Compound  Symmetry  System  experiment  Theory  Remark  Result
NiCo₃  #59  -  -  DFT (PBEsol)  -  lattice parameter a 3.967 Å; lattice constant b 4.919 Å; unit-cell edge length c 4.252 Å; crystallographic density Dx 9.424 g/cc; ⟨dNN⟩ 2.434 Å
Ni₄FePt₃  #25  -  -  HSE06 hybrid DFT  doubtful  E_f -0.31 eV/atom
Ag₃Cs₂I₂Br₃  #12  -  -  MVS  -  average electron effective mass 0.36 m₀
W₃S₂  #139  on the lattice of Nb3S2  -  DFT-LDA  -  theoretical VBM–CBM gap 0.00 eV
Mo₂ZrSiC₄  #156  -  -  LAK  doubtful: it includes the strain energy of another functional's geometry  E_f 0.07 eV/atom
FeTa₃  #223  -  -  HISS  -  theoretical VBM–CBM gap 0.00 eV
InAg₂SbSe₄  #22  -  -  DFT (PBEsol)  -  cell volume per atom 22.2 Å3/atom
C₂₁H₁₂OS₂  #13  -  -  r2SCAN+D3(BJ)  -  theoretical minimum direct band gap 0.962 eV
NbCu2Al6  Fmmm  -  -  r2SCAN meta-GGA  -  DOS near EF (about ±0.2 eV) 0.343 states/eV per atom
TiSrF₆  #166  -  -  MACE-MPA-0 (machine-learned potential)  -  lowest optical-branch frequency at the BZ center (negative for an imaginary mode) -35.09 1/cm
FeNi7  P-6m2  -  -  DFT (PBEsol)  without LO-TO splitting  top zone-centre optical mode 307 1/cm
C₁₈H₁₈Cl₂N₂O₂  #2  -  volume 10.47 Å³/atom (295 K, diffraction)  rVV10  -  cell volume per atom 9.7 Å3/atom
Ba₃GeAlSn₂  #44  -  -  PET-MAD-S 1.6 (machine-learned potential)  -  Voigt–Reuss–Hill shear modulus 21.37 GPa; Hill-averaged Young's modulus 53.04 GPa; Poisson's ratio (Hill) 0.241; longitudinal wave velocity of the polycrystalline aggregate 3.513 km s⁻¹; polycrystalline transverse sound velocity 2.052 km s⁻¹; elastic Debye temperature θD 207.1 K
ZrHfGe₂O₈  #12  -  -  r2SCAN meta-GGA  -  E_f -2.76 eV/atom
AuTaS3  Cmcm  at 16 GPa  -  DFT (PBEsol)  -  DOS near EF (about ±0.2 eV) 0.070 states/eV per atom
In5Ga2As2Sb5  R3m  -  -  optB88-vdW  -  DOS near EF (about ±0.4 eV) 0.069 states/eV per atom